Simulation summary

When RbGeBiI6 (#149) is calculated with r2SCAN, the hole mass (harmonic mean over directions) is 6.115 m_e. We ran TASK on an isolated sheet of MoWO6 (strained +1.6% along both in-plane axes) and found that its hole mass (harmonic mean over directions) is 1.204 m_e. We ran r2SCAN on ScY3O6 (#148) ((10-10) biaxial strain, ε∥ = +2.25%, ε⊥ = 0) and found that its hole mass (harmonic mean over directions) is 1.635 m_e, its energy relative to the unstrained cell is 14.35 meV/atom and its mean in-plane stress, positive in tension is 7.240 GPa. When CsGeO6Cl (#149) (under uniaxial strain of -1.6% in the [11-20] direction) is calculated with optB88-vdW (remark: doubtful), the hole mass (harmonic mean over directions) is 5.259 m_e. In experiments on KMnCl3 (β, Pnma) at ambient pressure, the ordered moment is 3.78 μB (for Mn, spiral magnetic structure). When potassium manganese trichloride (#221) (1 GPa) is calculated with SCAN, the hole mass (harmonic mean over directions) is 1.275 m_e and the largest spin moment on one atom is 4.354 μB. We ran r2SCAN+D3(BJ) on potassium sulfhydrate (#25) (remark: doubtful) and found that its hole mass (harmonic mean over directions) is 0.992 m_e. We ran AM05 on lanthanum lutetium oxide (#156) (+1.5% axial strain along [11-20] at fixed cross-section) and found that its hole mass (harmonic mean over directions) is 1.105 m_e. We ran rSCAN on Mg2Cd3S5 (I-4m2) and found that its hole mass (harmonic mean over directions) is 0.542 m_e. We ran LAK on Zn4PbS3Se2 (#160) and found that its hole mass (harmonic mean over directions) is 0.533 m_e. We ran mBJ on orthorhombic zinc silicon nitride (under +4.5% shear between [001] and [100]) and found that its hole mass (harmonic mean over directions) is 1.380 m_e. As measured, unstrained CsPbBr3 (Pnma) has a hole mass of 0.24 m_e (single crystal, angle-resolved photoelectron spectroscopy). We ran SCAN on cubic CsPbBr3 (Pm-3m) (-0.5% uniaxial strain along [110]) and found that its hole mass (harmonic mean over directions) is 0.164 m_e, its energy relative to the unstrained cell is 0.055 meV/atom and its uniaxial stress, positive in tension is -0.074 GPa. When AlFeNaH6 (#149) ((0001) biaxial strain, ε∥ = +1.5%, ε⊥ = 0) is calculated with HSE06 (remark: doubtful), the hole mass (harmonic mean over directions) is 7.323 m_e. We ran OFR2 on Rb2GeSe2O8 (#166) and found that its hole mass (harmonic mean over directions) is 2.424 m_e. We ran r2SCAN on Ag5Se2Cl (C2/m) (+0.8% biaxial strain in the (001) plane) and found that its hole mass (harmonic mean over directions) is 0.728 m_e, its energy relative to the unstrained cell is 0.658 meV/atom and its mean in-plane stress, positive in tension is 0.639 GPa. When C7H4BrNS (#4) is calculated with HSE06+D3 (remark: doubtful), the hole mass (harmonic mean over directions) is 4.736 m_e. When Zn2CdSe2Te (#156) is calculated with TASK, the hole mass (harmonic mean over directions) is 0.400 m_e. When CaPb2Te3 (Immm) (on the lattice of CaSn2Te3) is calculated with GLLB-SC, the hole mass (harmonic mean over directions) is 0.183 m_e. When Cu2BeI4 (#121) is calculated with LDA, the hole mass (harmonic mean over directions) is 0.523 m_e. When C18H10Te2 (#14) is calculated with r2SCAN+D4, the hole mass (harmonic mean over directions) is 2.746 m_e. We ran PBEsol on Cd2BeMgTe4 (#156) (with the lattice vectors of MgBeZn2Te4) and found that its hole mass (harmonic mean over directions) is 0.332 m_e. We ran v2-sregTM on Al3GaBN5 (#8) (remark: doubtful) and found that its hole mass (harmonic mean over directions) is 0.670 m_e. When LaZrNO2 (Pmma) is calculated with LAK (remark: doubtful), the hole mass (harmonic mean over directions) is 0.722 m_e. When CaK2I4 (C2/m) (on the lattice of CaTl2I4) is calculated with r2SCAN, the hole mass (harmonic mean over directions) is 1.416 m_e, the shear modulus (Hill average) is 7.32 GPa, the Young's modulus (Hill average) is 18.38 GPa, the Poisson's ratio (Hill average) is 0.255 and the longitudinal speed of sound in a polycrystal is 2.521 km/s. When Li3Cs3As2 (#166) is calculated with LDA (VWN), the hole mass (harmonic mean over directions) is 1.801 m_e.